Simulation summary

Neutral antisite Al on the Co sublattice (site 1 of 2) in Ti2IrRhCo2Al2 in P-4m2, No. 115 (32-atom cell, μi = μi(pure element)) was studied in DFT-HSE06 (remark: doubtful: it includes the strain energy of another functional's geometry), where its E_form equals 0.8 eV. Within DFT-r2SCAN, the (110) facet of Ni2GaSi in P4/mmm, No. 123 (3.9 Å thick film) is found to have a specific surface energy of 1.2 J/m2. Within DFT-HSE06, the (10-10) surface of Zr3RhCo2Ga3 in P-62m (18.0 Å film) is found to have a calculated VBM–CBM gap of 0.0 eV. Within DFT-r2SCAN, Ga2Al6N4Sb3As in Cm, No. 8 (remark: doubtful: it includes the strain energy of another functional's geometry) is found to have an excess enthalpy over a mechanical mixture of Cmm2 GaAl3N2Sb2 and Cmm2 GaAl3N2As2 of 27.75 meV/atom. CaRh2P2 in I4/mmm was studied in PBEsol+SOC, where its average DOS within approximately ±0.4 eV of the Fermi level equals 0.530 states/eV per atom. The (10-11) facet of Rh2Pd3 in R-3m, No. 166 (9.4 Å thick film) was studied in DFT-PBEsol, where its average DOS within approximately ±0.2 eV of the Fermi level equals 1.707 states/eV per atom. MgPo in F-43m, No. 216 was studied in PET-MAD-S 1.6 (machine-learned potential), where its bulk modulus B0 equals 31 GPa. Within DFT-r2SCAN, Rb2UO4 in I4/mmm, No. 139 is found to have a calculated VBM–CBM gap of 2.2 eV. Zn replacing Pt (next to 8 Pt and 4 Rh) in Rh3Pt5 in I4/mmm, No. 139 (5% Zn-doped) was studied in WC, where its average DOS within approximately ±0.4 eV of the Fermi level equals 1.511 states/eV per atom. Within DFT-PBEsol, UFe4Sn2 in P4_2/mnm, No. 136 (remark: doubtful) is found to have an average DOS within approximately ±0.4 eV of the Fermi level of 1.244 states/eV per atom, a spin polarization near the Fermi level of -42.45 % and a maximum site-projected spin moment of 2.004 μ_B. Fe in Fm-3m was studied in DFT-PBEsol (remark: doubtful), where its cell volume per atom equals 10 Å3/atom. In experiments on Fe (Im-3m), the volume is 11.84 Å³/atom (diffraction). Within DFT-HSE06, cubic perovskite RbUO3 (remark: doubtful) is found to have a calculated max. energy gap near EF of 3.400 eV. The (110) facet of YScN2 in I4_1/amd, No. 141 (16.6 Å thick film) was studied in DFT-HSE06, where its calculated direct band gap equals 1.567 eV. Within SG4, La2Cu4Ge3As in P4mm, No. 99 is found to have an average DOS within approximately ±0.4 eV of the Fermi level of 0.260 states/eV per atom. Within DFT-HSE06, the (100) facet of MnZn2N3 in Cmc2_1, No. 36 (9.4 Å thick film) (remark: not the ground state) is found to have a calculated VBM–CBM gap of 1.1 eV. Within DFT-PBEsol, La6Co2Pd in P-31m, No. 162 is found to have an elastic modulus C33 of 34.35 GPa, an elastic modulus C44 of 7.47 GPa, a polycrystalline Poisson's ratio ν (Hill average) of 0.300, a longitudinal sound velocity vl (polycrystalline) of 2.320 km s⁻¹, a polycrystalline shear wave velocity of 1.239 km s⁻¹ and an elastic Debye temperature θD of 132.4 K. The (100) facet of ScSeS in P2_1, No. 4 (3.7 Å thick film) was studied in DFT-r2SCAN (remark: doubtful: differences from other cells or methods may come from unequal k-meshes, smearings or other settings), where its specific surface energy equals 0.5 J/m2. Within DFT-HSE06, the (100) facet of BaInGa2Ge in C2, No. 5 (7.2 Å thick film) (remark: doubtful) is found to have an average DOS within approximately ±0.2 eV of the Fermi level of 0.225 states/eV per atom. A sheet of Hf3TiS4Se4 in Cm (2 layers) was studied in rVV10 (remark: doubtful: the gap is so narrow that the bands may be inverted), where its electron effective mass m* equals 0.47 m_e. A neutral O interstitial in CaAlSiN3 in P2_1, No. 4 (36-atom cell, μi = μi(pure element)) was studied in DFT-HSE06, where its E_form equals -0.1 eV. The (010) facet of HfNiGe in Pnma, No. 62 (9.6 Å thick film) was studied in HSE12s, where its average DOS within approximately ±0.2 eV of the Fermi level equals 0.355 states/eV per atom. Within DFT-HSE06, CaNbO3 in Pnma, No. 62 (remark: doubtful: it includes the strain energy of another functional's geometry) is found to have a formation energy from the elements of -2.8 eV per atom. Within MACE-MPA-0 (machine-learned potential), the (11-20) facet of SrCu3 in R-3m, No. 166 (6.2 Å thick film) is found to have a specific surface energy of 0.8 J/m2. Within DFT-r2SCAN, TiCoSn in P6_3/mmc, No. 194 is found to have an average DOS within approximately ±0.2 eV of the Fermi level of 0.790 states/eV per atom.